PBEsol run on Cu3Au-type PtCu3, at 12 GPa finished: average volume per atom = 11.7 Å³ per atom
GW (G0W0 from PBE) run on rocksalt BaS in Fm-3m, #225, -1% biaxial strain in the (001) plane finished: computed E_g (direct) = 3.569 eV; vs expt.: unstrained BaS (NaCl structure, Fm-3m): smallest direct gap = 3.94 eV (2 K, at X)
PBEsol run on TaNbC2 in P4/nmm, #129, 2 + 2 superlattice finished: Debye temperature (elastic) = 652.9 K
PBEsol on HSE06 bands+SOC run on B3N2As in I-4m2 finished: basal-plane μ_p at room temperature = 123.0 cm²/(V s), c-axis hole mobility at room temperature = 4.594 cm²/(V s), average hole mobility in the strained plane at room temperature = 123.0 cm²/(V s), μ_h,⊥ (⊥ to strained plane, T = 300 K) = 4.594 cm²/(V s)
PBEsol run on 3R-CaSi2 in R-3m, #166, +2.4% uniaxial strain along [1-100] finished: average volume per atom = 22.2 Å³ per atom; vs expt.: unstrained CaSi2 (P-3m1): volume = 22.25 Å³/atom (diffraction)
PET-OMAD-S (machine-learned potential) run on KBi2 in Fd-3m finished: average volume per atom = 35.1 Å³ per atom
PBEsol run on half-Heusler LiZnAs, at 12 GPa finished: computed E_g (direct) = 1.411 eV; vs expt.: LiZnAs (F-43m) at ambient pressure: band gap = 1.51 eV
LDA run on ScAlN2 in P4/mmm, #123 finished: transverse elastic wave velocity in the polycrystal = 6.622 km/s, Debye temperature (elastic) = 1019 K